Q: What does PBE give for Ni<sub>4</sub>SiGe<sub>3</sub> (#6)?
A: The mean distance from Ni to its 10 nearest neighbours is 2.564 Å.

Q: What does LDA give for ZnMnSe2 (P3m1)?
A: The largest spin moment on one atom is 4.784 μB.

Q: What does PBE+D3(BJ) give for W<sub>2</sub>SSe<sub>3</sub> (#156)?
A: The calculated band gap is 0.80 eV.

Q: What does PBEsol give for ScTlS2 (R-3m)?
A: The calculated band gap is 0.64 eV.
When ScTlS2 (P63/mmc) is measured, the band gap is 1.51 eV (optical).

Q: What does PBEsol give for SrSeS (Cmme) (2 + 2 superlattice)?
A: The hole mass (harmonic mean over directions) is 0.849 m_e.

Q: What does PBE give for NaLaTi<sub>2</sub>O<sub>6</sub> (#123) (remark: doubtful: it includes the strain energy of another functional's geometry)?
A: The formation energy is -3.01 eV per atom.

Task: estimate the SevenNet-l3i5 (machine-learned potential) result for MnCoPdNi (#47).
Answer: bulk modulus 139 GPa

Task: estimate the LDA result for ZrNbCN (#99) (superlattice with 4/4 periodicity).
Answer: density of states within about 0.4 eV of the Fermi level 0.354 states/eV per atom

Task: estimate the PBEsol result for PdPtSi<sub>2</sub> (#11) (superlattice with 1/1 periodicity).
Answer: mean distance from Pt to its 10 nearest neighbours 2.659 Å and mean distance from Pd to its 10 nearest neighbours 2.656 Å

Task: estimate the LDA result for Ni2GeSi (P21/m).
Answer: density of states within about 0.4 eV of the Fermi level 0.314 states/eV per atom

Q: What does SCAN give for PtPdSiGe (#7) (superlattice with 2/2 periodicity)?
A: The density of states within about 0.4 eV of the Fermi level is 0.294 states/eV per atom.

Task: estimate the HSE06 result for Al2VSbO8 (P3m1) (1 + 1 superlattice).
Answer: calculated band gap 4.67 eV